wolframite-type InTaO4 was studied in RPBE, where its lattice parameter a equals 4.922 Å, its lattice parameter b equals 5.933 Å, its unit-cell edge length c equals 5.256 Å and its beta equals 91.48 °. In experiments on it, a = 4.829, b = 5.779, c = 5.159 Å (powder XRD, on the paper's own axes).
filled skutterudite LaOs4Sb12 was studied in r2SCAN+D3, where its lattice parameter a equals 9.318 Å. Experiment gives it a = 9.303 Å (filled skutterudite).
Within LDA, SbF3 [#40] is found to have a lattice parameter a of 7.048 Å, a lattice parameter b of 7.128 Å and a unit-cell edge length c of 4.549 Å. Experimentally, SbF3 (Ama2) has a = 7.26, b = 7.46, c = 4.95 Å (single crystal, single-crystal diffraction, on the paper's own axes).
Within vdW-DF2, SrMg3SiN4 [I41/a] is found to have a lattice parameter a of 11.757 Å and a unit-cell edge length c of 13.694 Å. When SrMg3SiN4 (I41/a) is measured, a = 11.495, c = 13.512 Å (293 K, diffraction).
KEuSiS4 [#4] was studied in PBE+D3, where its lattice parameter a equals 6.478 Å, its lattice parameter b equals 6.488 Å, its unit-cell edge length c equals 8.579 Å and its beta equals 108.39 °.
tetragonal CsAuI3 perovskite [I4/mmm] was studied in vdW-DF3-opt2, where its lattice parameter a equals 8.196 Å and its unit-cell edge length c equals 11.924 Å. When it is measured, a = 8.284, c = 12.092 Å (297 K, diffraction).
Nowotny–Juza LiZnN was studied in HSEsol, where its lattice parameter a equals 4.822 Å. In experiments on it, a = 4.877 Å (C1_b, ordered).
Within AM05, KBiSe2 [#166] is found to have a lattice parameter a of 4.259 Å and a unit-cell edge length c of 23.078 Å. In the lab, it shows a = 4.264, c = 23.029 Å (298 K, diffraction).
L12 Mn3Ir was studied in vdW-DF-cx, where its lattice parameter a equals 3.635 Å. In experiments on it, a = 3.82 Å (cubic, paramagnetic state).
RuO2 [#205] was studied in r2SCAN+D3, where its lattice parameter a equals 4.836 Å. Experiment gives RuO2 (Pa-3) a = 4.859 Å (time-of-flight neutron powder diffraction).
Within r2SCAN+D4, chalcopyrite TlCuSe2 is found to have a lattice parameter a of 5.866 Å and a unit-cell edge length c of 11.794 Å. When it is measured, a = 5.83, c = 11.6 Å (chalcopyrite, 298 K).
Within r2SCAN+D3, BiSeI [Pnma] is found to have a lattice parameter a of 8.816 Å, a lattice parameter b of 4.228 Å and a unit-cell edge length c of 10.699 Å. Measurements on it find a = 8.707, b = 4.22, c = 10.584 Å (on the paper's own axes).
Within PBE, CsTbCdSe3 [Cmcm] is found to have a lattice parameter a of 4.315 Å, a lattice parameter b of 16.365 Å and a unit-cell edge length c of 11.222 Å. Measurements on CsTbCdSe3 (Cmcm) find a = 4.261, b = 15.832, c = 11.11 Å (153 K, diffraction, on the paper's own axes).
Within SCAN, YB6 [#221] is found to have a lattice parameter a of 4.081 Å. As measured, it has a = 4.08 Å (CaB6 type).
xenotime-type LuPO4 was studied in LDA, where its lattice parameter a equals 6.709 Å and its unit-cell edge length c equals 5.893 Å. Measurements on LuPO4 (I41/amd) find a = 6.783, c = 5.947 Å (diffraction).
LaNiO2 [P4/mmm] was studied in rVV10, where its lattice parameter a equals 3.994 Å and its unit-cell edge length c equals 3.400 Å. When it is measured, a = 3.958, c = 3.363 Å (infinite-layer tetragonal, 300 K, powder XRD).